We ran r²SCAN on CaAu2GeS2Se2 in C2 and found that its volume is 25.6 Å³/atom. We ran HSE06 on Mg2AgInS4 in Cm and found that its volume is 23.7 Å³/atom. When RbScO2 in I-42d is calculated with HSE06, the volume is 19.2 Å³/atom. As measured, RbScO2 (P63/mmc) has a volume of 14.63 Å³/atom (diffraction). When Hf2SiGeO8 in I-4m2 is calculated with HSE06, the volume is 11.1 Å³/atom. When wolframite-type InNbO4 is calculated with PBEsol, the volume is 12.1 Å³/atom. Experiment gives InNbO4 (P2/c) a volume of 11.96 Å³/atom (diffraction). When Ir5Ni in P4/mmm is calculated with r²SCAN, the volume is 13.7 Å³/atom. When U2Co3Ge in P63/mmc is calculated with r²SCAN (remark: doubtful), the volume is 14.5 Å³/atom. When Ca2LaSbO6 in P21/c is calculated with MACE-MPA-0 (machine-learned potential), the volume is 14.4 Å³/atom. When Ge2STe in P21/m is calculated with PET-OMAD-S (machine-learned potential), the volume is 22.8 Å³/atom. When Ba4Pd4LiAg3Zn4 in R3m is calculated with PBEsol, the volume is 23.8 Å³/atom. When SrVZnF6 in P312 is calculated with r²SCAN, the volume is 14.5 Å³/atom. We ran PBEsol on Ni3GeSi2 in P21/m and found that its volume is 11.8 Å³/atom. When K2Ag2GeSe4 in Fddd is calculated with PET-OMAD-S (machine-learned potential), the volume is 26.9 Å³/atom. When AlVO4 in Cmcm is calculated with PET-MAD-S 1.6 (machine-learned potential), the volume is 10.8 Å³/atom. We ran EAM (force field) on CoAgAl2 in Fm-3m and found that its volume is 15.8 Å³/atom. When BeCdHgTe3 in Cm is calculated with PBEsol, the volume is 29.6 Å³/atom.